{"compound": "Be2AgGaSe4", "space_group": "I-42m", "method": "PBEsol", "θ_D from elastic constants [K]": 298.0}
{"compound": "ordered Al0.75Ga0.25Te", "space_group": "Pm-3m", "method": "LDA", "E_f [eV/atom]": -0.27}
{"compound": "SrAgSi3", "space_group": "Fmm2", "method": "optB86b-vdW", "computed energy gap [eV]": 0.00}
{"compound": "Y3Pd2Ga", "space_group": "P4/mmm", "method": "PBEsol", "resistivity–mean free path product in the basal plane [10⁻¹⁶ Ω m²]": 12.82, "c-axis resistivity scaling figure of merit (ρ_0λ) [10⁻¹⁶ Ω m²]": 15.64, "ν_H": 0.324, "longitudinal sound velocity v_l (polycrystalline) [km s⁻¹]": 4.317, "speed of sound (shear waves, polycrystal) [km s⁻¹]": 2.203, "θ_D from elastic constants [K]": 265.5}
{"compound": "BiSb3Se6", "space_group": "Cm", "method": "r²SCAN+D3(BJ)", "mean atomic volume [Å^3/atom]": 28.2}
{"compound": "GaAlAsSb", "space_group": "Pmm2", "method": "r2SCAN", "E_f [eV/atom]": -0.35}
{"compound": "1T-PdSe2", "space_group": "P-3m1", "system": "under uniaxial strain of +2% in the [0001] direction, other dimensions fixed", "method": "MACE-MPA-0 (machine-learned potential)", "strain energy E_s [meV per atom]": 1.052, "uniaxial normal stress (compression negative) [GPa]": 0.728}
{"compound": "ordered Ge0.25Si0.75", "space_group": "R3m", "method": "r²SCAN50", "mean atomic volume [Å^3/atom]": 20.1}
{"compound": "SnBr2", "space_group": "C2/m", "system": "at the lattice parameters of SnCl2", "expt.": "unstrained SnBr2 (Pnma): band gap = 3.4 eV (powder, 300 K, diffuse reflectance)", "method": "rVV10", "computed lowest direct band-gap energy E_dir [eV]": 1.590}
{"compound": "Mg4Te3O", "space_group": "P-43m", "method": "r²SCANh", "mean atomic volume [Å^3/atom]": 26.1}
{"compound": "In2Te2BrI", "space_group": "Cm", "method": "rVV10", "lowest zone-center optical phonon frequency (negative if imaginary) [1/cm]": 22.16}
{"compound": "Cu2InBS4", "space_group": "I-4", "method": "r2SCAN", "E_f [eV/atom]": -0.53}
{"compound": "ordered Sr0.5Ca0.5O", "space_group": "I41/amd", "system": "+3% uniaxial strain parallel to [110]", "method": "r2SCAN", "avg. transverse strain ε_T [%]": -0.677}
{"compound": "rhombohedral Sb2Te3", "space_group": "R-3m", "expt.": "volume = 31.97 Å³/atom (302 K, diffraction)", "method": "BEEF-vdW", "mean atomic volume [Å^3/atom]": 34.9}
{"compound": "rhombohedral BaTiO3", "space_group": "R3m", "expt.": "BaTiO3 (tetragonal, P4mm): smallest direct gap = 3.05 eV (single crystal, 298 K, from k^2 extrapolation, optical absorption edge)", "method": "ωB97X", "computed lowest direct band-gap energy E_dir [eV]": 9.070}
{"compound": "Ca2AuCu3", "space_group": "Cm", "method": "r2SCAN", "density ρ [g/cm^3]": 6.756, "⟨d_NN⟩ [Å]": 2.672, "unit cell dimension a [Å]": 10.27, "length of lattice vector b [Å]": 4.365, "lattice parameter c [Å]": 7.059, "β angle of the conventional unit cell [deg]": 133.4}
{"compound": "Ge", "space_group": "P43212", "method": "N12-SX", "computed energy gap [eV]": 0.96}
{"compound": "Ba3SrCa2S6", "space_group": "Cm", "method": "PBEsol", "mean atomic volume [Å^3/atom]": 27.6}
{"compound": "ordered Mg0.5Zn0.5O", "space_group": "R-3m", "expt.": "Mg0.5Zn0.5O (alloy): band gap = 4.5 eV (film)", "method": "HSE06", "computed energy gap [eV]": 4.40}
{"compound": "Cu3RhAl4", "space_group": "Im-3m", "method": "HSE06", "computed energy gap [eV]": 0.00}
{"compound": "Cu5Si", "space_group": "P-62m", "system": "-2% uniaxial strain along [11-20]", "method": "mBEEF", "mean atomic volume [Å^3/atom]": 11.4}
{"compound": "Nb2Pt", "space_group": "I4/mcm", "method": "HSE12", "bulk modulus B [GPa]": 238}
{"compound": "ScPtNi2", "space_group": "P4/mmm", "system": "at 10 GPa", "method": "r2SCAN", "near-Fermi-level density of states (DOS, window half-width ≈ 0.2 eV) [states/eV per atom]": 0.551, "average v_F [10⁵ m/s]": 3.196, "electron spin polarization in an energy window around E_F [%]": -68.90, "max. atomic spin moment m_s [μB]": 0.394}
{"compound": "Pt9MgAl2", "space_group": "P-3m1", "method": "PET-OMat-S (machine-learned potential)", "remark": "without LO-TO splitting", "highest phonon wavenumber at q = 0 (without LO–TO splitting) [1/cm]": 281}